Computed values

crystal	symmetry	case	method	average volume per atom [Å³/atom]	experiment
GeMo2N4	Pca21	no spin	r2SCAN meta-GGA	11	-
SnTe	R-3m	-	r2SCAN+rVV10	34	SnTe (Fm-3m): volume 31.11 Å³/atom (diffraction)
TiCoBi	F-43m	-	r2SCAN meta-GGA	18	-
Ba3MnIr3O14	Cm	-	r2SCAN meta-GGA	13	-
GeSeS3	P1	-	r2SCAN+rVV10	25	-
AgHg2InTe4	I-4	-	r2SCAN+rVV10	34	-
MnCoAl2	P4/mmm	-	r2SCAN meta-GGA	12	-
Ir2MnSn	P4/mmm	-	r2SCAN meta-GGA	15	-
Al3TiN4	P-43m	-	r2SCAN meta-GGA	11	-
cubic Ti3Sb	-	-	r2SCAN meta-GGA	18	volume 17.76 Å³/atom (diffraction)
ScAlZrSe5	P-1	-	r2SCAN+rVV10	25	-
TcCCl7	P21/c	-	r2SCAN+rVV10	24	-
PbPtSe	P213	-	r2SCAN meta-GGA	22	-
WMoFe2	R3m	-	GGA-PBEsol	13	-
cubic Ni4N	-	-	r2SCAN meta-GGA	10	-
CdIn2GeAs4	I-4	-	r2SCAN+rVV10	27	-
Fe3N3H2	P-1	-	r2SCAN meta-GGA	10	-
NaTiSe2	R-3m	-	r2SCAN meta-GGA	21	-
AlGeSe	R-3m	-	r2SCAN+rVV10	24	-
Sb2Te3	R-3m	-	vdW-DF3-opt2	33	-
SrAg2SnO4	C2/c	-	r2SCAN meta-GGA	16	-
Ruddlesden–Popper Sr3Ti2O7	I4/mmm	-	r2SCAN meta-GGA	13	volume 12.92 Å³/atom (diffraction)
Ta2Ni8Cu2Zn5Al3	R3m	-	GGA-PBEsol	12	-
SnV2O5	C2/c	-	r2SCAN+U+rVV10	11	-
Cu4FeGaRh4O11	P3m1	-	r2SCAN+U	12	-
Hf2V5Ni3	Pmma	-	r2SCAN meta-GGA	14	-
Sc3Sn4B	P-1	-	r2SCAN meta-GGA	21	-
Tm2GeTe4	P2/c	-	r2SCAN+rVV10	31	-
Bi2PtO6	Pca21	-	r2SCAN+rVV10	12	-
MgPdV2O6	C2/m	-	r2SCAN+U	12	-
Nb6WBi	Pm-3	-	r2SCAN meta-GGA	18	-
Ta2Ru3	I4/mmm	-	r2SCAN meta-GGA	16	-